Simulation summary

r²SCAN predicts that Ga2GeSe in I-42d, tetragonal has a volume of 23.8 Å^3/atom.
PBEsol+D3(BJ) predicts that aluminum phosphide in P42/mnm, tetragonal has a volume of 21.0 Å^3/atom.
GGA-PBEsol gives AlB5N6 in R3, rhombohedral a volume of 6.6 Å^3/atom.
PET-OMAD-S (machine-learned potential) gives Cd2GaZr in I4/mmm, tetragonal a volume of 19.6 Å^3/atom.
TM gives AgNb in P4/nmm, tetragonal a volume of 17.3 Å^3/atom.
In experiments on SnO (P4/nmm), the volume is 18.13 Å³/atom (296 K, diffraction). GGA-PBEsol gives SnO in P213 a volume of 17.5 Å^3/atom.
HSE12 predicts that Ag2GeHgSe3Te in Cm, monoclinic (under 1 GPa) has a volume of 27.3 Å^3/atom.
GGA-PBEsol gives Ag5FH4 in R-3m, rhombohedral a volume of 10.7 Å^3/atom.
optPBE-vdW gives Al2GaIn3N6 in P3m1, trigonal ((0001) biaxial strain, ε = +2.4%) a volume of 14.0 Å^3/atom.
HSE predicts that AsCs2F6Rb in Fm-3m, cubic (ε_[110] = +0.8%, uniaxial) has a volume of 21.5 Å^3/atom.
PET-MAD-S 1.6 (machine-learned potential) gives Fr2I6MgZn in P-3m1, trigonal a volume of 41.1 Å^3/atom.
Experiment gives CdHgO2 (C2/m) a volume of 15.04 Å³/atom (diffraction). HSE predicts that CdHgO2 in P4/mmm, tetragonal has a volume of 13.7 Å^3/atom.